Simulation summary

Compound, Space group, Case, Theory, Bulk modulus [GPa], lab value
triclinic Pd8HfO(Se2O5)6(Se2O6)(SeO3), "P1, No. 1", -, r²SCAN+rVV10, 33, -
Sc2Rh5Te, Pbam, -, r2SCAN, 185, -
orthorhombic Nb8Ga, "Fmmm, No. 69", -, r2SCAN, 173, -
orthorhombic NaZr3N4, "Cmmm, No. 65", -, r2SCAN, 209, -
HfTi2N, C2221, -, r2SCAN, 167, -
La2Co2Te, P63/mmc, -, r2SCAN, 68, -
TlBiS2, R-3m, -, r²SCAN+rVV10, 49, "bulk modulus = 37.65 GPa (powder, equation of state under pressure)"
CaRh4Ge6, I-42m, -, PBEsol, 141, -
orthorhombic Mn2FeGa3, "Cmce, No. 64", -, r2SCAN, 113, -
Mg15WSi16O48, Cm, -, r2SCAN, 225, -
Hf4AlC2, Cmcm, -, PBEsol, 168, -
LaZr5N4, C2/m, -, r2SCAN, 165, -
Y2InAl2, P4/mbm, -, r²SCAN+rVV10, 72, -
cubic lanthanum gallium garnet (La3Ga5O12), "Ia-3d, No. 230", -, r2SCAN, 161, -
monoclinic PbTi2O6, "C2/m, No. 12", -, r²SCAN+U, 159, -
rhombohedral PtIn17Se27, "R3, No. 146", -, r²SCAN+rVV10, 31, -
monoclinic SrNiZn, "C2/m, No. 12", -, r2SCAN, 46, -
monoclinic AuTl2Sn3, "Cm, No. 8", -, r2SCAN, 40, -
triclinic Hf15HgC8N8, "P1, No. 1", -, r2SCAN, 250, -
Cd2Ti3O8, C2/m, -, r2SCAN, 156, -
orthorhombic CdAlSbTe, "Pca21, No. 29", -, r²SCAN+rVV10, 48, -
ε-Ag3Sn, Pmmn, -, PBEsol, 101, -
orthorhombic dihafnium nitride (Hf2N), "Pnnm, No. 58", nonmagnetic calculation, r²SCAN+rVV10, 204, -
cubic SrIrP, "P213, No. 198", -, r2SCAN, 109, -
monoclinic caesium tungstate (Cs2WO4), "C2/m, No. 12", -, r²SCAN+rVV10, 26, -
hexagonal Y3NiAl3Ge2, "P-62m, No. 189", -, r2SCAN, 92, -
trigonal Cu2GaAlO4, "P-3m1, No. 164", -, r²SCAN+rVV10, 186, -
MgHf2, I4/mmm, -, r2SCAN, 72, -
tetragonal Mg5Te4S, "I-4m2, No. 119", -, r²SCAN+rVV10, 42, -
Gd3MgO, Pm-3m, -, r²SCAN+rVV10, 69, -
tetragonal TbFeSi, "P4/nmm, No. 129", -, r2SCAN, 93, -
tetragonal Ta4Nb2W3, "I4/mmm, No. 139", -, r2SCAN, 227, -